Computed values

- NaAsSe2 (R3m): DFT-HSE06 calculated energy gap 1.04 eV [expt.: NaAsSe2 (Pc): band gap = 1.75 eV (powder, optical absorption edge)]
- weberite-type TaLa₃O₇: r2SCAN0+SOC calculated energy gap 6.06 eV [expt.: band gap = 4.6 eV (orthorhombic weberite)]